When WSeTe (C2/m) (-1% biaxial strain in the (100) plane) is calculated with rVV10 (remark: without LO-TO splitting), the highest-frequency Γ mode without LO–TO splitting is 277 1/cm. When Cs2Y2MgCdSe6 (Amm2) is calculated with DFT (r2SCAN), the lowest optical phonon frequency at Γ (imaginary shown as negative) is 35.74 1/cm, the mean electronic dielectric constant ε_∞ is 4.721 and the static refractive index n(0) averaged over directions is 2.173. When MgAgKSeS (P1̄) is calculated with SOGGA, the formation energy per atom is -0.88 eV per atom. We ran optB88-vdW on ZnHg₄S₅ (I4̄m2) (uniaxially strained by +1% along [100]) and found that its calculated VBM–CBM gap is 0.00 eV. We ran HSE03 on L12 trinickel silicide (uniaxially strained by -1% along [110]) (remark: without LO-TO splitting) and found that its highest-frequency Γ mode without LO–TO splitting is 339 1/cm. When MgZnS2 (P-4m2) (+2% biaxial strain in the (001) plane) is calculated with PBEsol on HSE06 bands+SOC (remark: doubtful), the direction-averaged μ_e at 300 K is 290.7 cm² V⁻¹ s⁻¹, the mean mobility of electrons parallel to the strained plane at T = 300 K is 294.9 cm² V⁻¹ s⁻¹, the electron drift mobility at 300 K, perpendicular to the strain plane is 282.3 cm² V⁻¹ s⁻¹, the orientation-averaged mobility of holes at 300 K is 26.61 cm² V⁻¹ s⁻¹, the average μ_h in the strain plane at 300 K is 22.92 cm² V⁻¹ s⁻¹ and the μ_p normal to the strained plane at 300 K is 33.99 cm² V⁻¹ s⁻¹. When Ag₂ZnMgCs₂Se₄ (C222) is calculated with DFT (PBEsol), the formation energy per atom is -0.83 eV per atom. When rock-salt GaN (Fm-3m) is calculated with PET-MAD-S 1.6 (machine-learned potential), the volume is 9.4 Å3/atom. Experimentally, GaN (P63mc) has a volume of 11.52 Å³/atom (diffraction). We ran r2SCAN+D3(BJ) on Ta₂Se (P4/nmm) (+3% (001) biaxial strain) (remark: without LO-TO splitting) and found that its highest-frequency Γ mode without LO–TO splitting is 222 1/cm. We ran PBEsol+D3(BJ) on gray tin (tin) and found that its volume is 33.7 Å3/atom. In the lab, Sn (Fd-3m) shows a volume of 34.19 Å³/atom (diffraction). When Au9CdIn2 (P-3m1) is calculated with MACE-MPA-0 (machine-learned potential), the volume is 18.8 Å3/atom. When SiGeO₄ (I4₁md) is calculated with DFT (r2SCAN), the volume is 8.5 Å3/atom. We ran r2SCAN+D3(BJ) on MoCl6 (P-31m) (at 0.5 GPa) (remark: without LO-TO splitting) and found that its highest-frequency Γ mode without LO–TO splitting is 392 1/cm. When Hg₂MgSe₂Te (Imm2) is calculated with N12, the K_0 is 42 GPa. When Al₅GaAs₅Sb (P3m1) is calculated with mBEEF, the m_h* (harmonic average over directions) is 0.298 m₀. When In₃AuBa₂ (Cm) (at 8 GPa) is calculated with DFT (PBEsol) (remark: without LO-TO splitting), the highest-frequency Γ mode without LO–TO splitting is 175 1/cm.